Calculated properties

r²SCAN+D3(BJ) predicts that a (100)-oriented CdHg4Se5 surface in I-4m2 (4.4 Å slab) has an E_vac − E_CBM of 4.2 eV.
optB86b-vdW predicts that a sheet of TiSnSSe3 in Cm (3L) has a work function Φ of 5.9 eV.
GGA-PBEsol predicts that a (110)-oriented NbNO surface in I41md (7.0 Å slab) has an ionisation energy of 6.4 eV.
r²SCAN gives Si_Co^0 in fluorite-type CoSi2 (24-atom supercell, Si-rich conditions) (remark: doubtful: it includes the strain energy of another functional's geometry) a ΔE_f of 1.1 eV.
HSE06@PBE predicts that InGaTe2 in P-6m2 has a calculated widest gap in the density of states around E_F of 0.728 eV and a calculated electronic gap between occupied and empty levels of 0.728 eV.
GGA-PBE predicts that K3Au3Sb2 in R-3m has a unit cell dimension a of 6.358 Å, a c lattice constant of 21.79 Å, a volumetric mass density of 6.216 g/cm3, a mean nearest-neighbour distance of 3.070 Å and a mean K–neighbor distance (14 nearest neighbors) of 3.840 Å. As measured, it has a = 6.198, c = 21.52 Å (diffraction).
r²SCAN gives a (0001)-oriented ScCd3 surface in P63/mmc (7.2 Å slab) (remark: doubtful) a work function Φ of 4.0 eV.
LDA gives a (11-20)-oriented InAlPSb surface in R3m (6.3 Å slab) a mean nearest-neighbour distance of 2.485 Å, a distance between the top and bottom atomic planes of the slab of 5.136 Å and a min. internuclear distance of 2.346 Å.
GGA-PBEsol predicts that SnGeSi4 in Imm2 (remark: without LO-TO splitting) has a highest optical phonon frequency at Γ of 489 cm⁻¹.
TASK predicts that BiScSb2Se2Te4 in Pm has an electron effective mass of 0.47 m₀.
BLYP gives a (110)-oriented L21 Co2CrSi surface (4.0 Å slab) a work function Φ of 4.0 eV.
LDA gives S_W^0 in a sheet of WS2 (36-atom supercell, W-rich conditions) (remark: doubtful: it includes the strain energy of another functional's geometry) a ΔE_f of 7.3 eV.
LDA predicts that a (110)-oriented surface of β-brass (CuZn) (12.5 Å slab) (remark: doubtful) has an electronic density of states near the Fermi level (within about 0.2 eV) of 0.327 states/eV per atom.
GGA-PBE gives Ga substituting for Zn in wurtzite ZnO in P63mc (5.56% Ga) a unit cell dimension a of 3.291 Å, a c lattice constant of 5.325 Å, an average of the 4 shortest interatomic distances from the doping site of 1.907 Å and an atomic volume change ΔΩ/Ω_0 of 0.590 %.
GGA-PBE gives Si5C3Sn2 in Cm a formation energy of 0.2 eV atom⁻¹.
rVV10 gives TeSe11 in C2 a calculated E_g of 0.5 eV.
GFN1-xTB (tight binding) predicts that diamond cubic Si in Fd-3m has a bulk modulus of 84 GPa. As measured, it has a bulk modulus of 98 GPa (isothermal).
GGA-PBE gives a (001)-oriented Li2Ag5 surface in C2/m (8.6 Å slab) an electronic density of states near the Fermi level (within about 0.2 eV) of 0.350 states/eV per atom.
PET-OMAD-S (machine-learned potential) predicts that a sheet of SnPt2Se6 in C2/m (1-layer) (remark: doubtful: it includes the strain energy of another functional's geometry) has a formation energy of -0.4 eV atom⁻¹.
GGA-PBEsol predicts that CuAgBr2 in R3m has a unit cell dimension a of 4.053 Å, a c lattice constant of 21.00 Å, a volumetric mass density of 5.523 g/cm3, a mean nearest-neighbour distance of 2.468 Å and a min. internuclear distance of 2.410 Å.
GGA-PBE predicts that a (100)-oriented Ni2AlBi surface in Pmn21 (7.9 Å slab) (remark: doubtful: it includes the strain energy of another functional's geometry) has a specific surface energy of 1.0 J m-2.
PBE+D3 predicts that V_As^0 (next to 1 Al and 3 Ga) in Ga5AlP2As4 in R3 (24-atom supercell) has a calculated electronic gap between occupied and empty levels of 0.000 eV.
WC predicts that a (100)-oriented NaFeAs surface in P4/nmm (5.8 Å slab) (remark: doubtful) has a work function Φ of 2.9 eV. As measured, NaFeAs (P4/nmm) has a work function of 2.45 eV (on the (001) face, by laser photoemission, on a cleaved crystal).
LDA gives a (100)-oriented B11 TiAg surface (7.2 Å slab) (remark: doubtful: it includes the strain energy of another functional's geometry) a specific surface energy of 2.0 J m-2.